Computed values

r2SCAN predicts that a (100)-oriented surface of LiFeAs (lithium iron arsenide) in P4/nmm, #129 (7.6 Å thin film) (remark: doubtful: it includes the strain energy of another functional's geometry) has a specific surface energy of 0.84 J/m².
LDA gives the point defect As_Mo× in ordered W0.5Mo0.5P1.5As0.5 in Cm, #8 (pure-element reservoirs, 36-atom supercell) (remark: doubtful: it includes the strain energy of another functional's geometry) an E_form of 3.74 eV.
PBE gives the (010) surface of MgLa2TiO6 in P21/c (11.3 Å film) a specific surface energy of 0.99 J/m².
PBEsol predicts that a (100)-oriented surface of TiSnO4 in Cmmm, #65 (10.0 Å thin film) has a computed VBM–CBM gap of 0.82 eV.
PBE gives the point defect V_N× (site 1 of 4) in Ti5Nb2N7 in C2/m, #12 (42 atoms per supercell) a N(E) within ~0.4 eV of EF of 0.438 states/eV per atom.
r2SCAN+rVV10 predicts that a sheet of HfZrSe3Te in Pm (2 layers) has an E_vac − EF of 5.10 eV.
SevenNet-l3i5 (machine-learned potential) predicts that GaAlNP in P3m1, #156 has a B0 of 109 GPa.
r2SCAN predicts that ordered InAs0.5P0.25Sb0.25 in I-4, #82 (remark: doubtful: it includes the strain energy of another functional's geometry) has an excess enthalpy over a mechanical mixture of I-42m In4P3Sb and I-42m In4As3Sb of 3.065 meV atom⁻¹.
PBEsol predicts that the point defect V_O× (2-fold site) in BiSbO4 (bismuth antimonate) in Cmmm, #65 (pure-element reservoirs, 24-atom supercell) has an E_form of 2.61 eV.
r2SCAN+D3(BJ)-ATM gives the point defect Nb_Mo in a sheet of MoS2 (moly disulfide) (1 out of 12) (remark: doubtful: the moment doesn't fit the electron count, so bands are partly filled on this k-mesh) a net spin magnetization integrated over the cell of 0.873 Bohr magnetons and a largest single-site spin moment (m_max) of 0.100 Bohr magnetons.
r2SCAN gives a (11-20)-oriented surface of ordered ZnS0.5Se0.5 in R3m, #160 (7.9 Å thin film) an ionisation energy of 6.20 eV.
r2SCAN gives the point defect V_Ti× in Ti2NbTa2C5 in C2/m, #12 (pure-element reservoirs, 30-atom supercell) (remark: doubtful: it includes the strain energy of another functional's geometry) an E_form of 5.86 eV.
MACE-MPA-0 (machine-learned potential) gives Zn3CdO4 in Pm-3m a polycrystalline shear modulus in the Voigt-Reuss-Hill approximation of 52.69 GPa, a VRH-averaged elastic modulus E of 141.9 GPa, a maximum zone-centre vibrational frequency of the computational cell of 507.5 cm⁻¹, a Poisson's ratio νH in the Hill approximation of 0.347, a vL (polycrystal) of 5.700 km s⁻¹ and a polycrystalline shear wave velocity of 2.760 km s⁻¹.
PBEsol gives GaTa4Se8 in F-43m, #216 an average volume per atom of 21.3 Å^3/atom. In experiments on it, the volume is 21.37 Å³/atom (293 K, diffraction).
PET-MAD-S 1.6 (machine-learned potential) predicts that the point defect Pb_Ag in AgInS2 (silver indium disulfide) in Fdd2, #43 (-1% biaxial strain in the (110) plane, 1/8 doping) has an energy of substitution of 0.45 eV.
PBE gives a (11-20)-oriented surface of CoAg in R-3m, #166 (8.1 Å thin film) a N(E) within ~0.2 eV of EF of 1.114 states/eV per atom, a spin polarisation in the vicinity of the Fermi level of -67.95 % and a largest single-site spin moment (m_max) of 1.851 Bohr magnetons.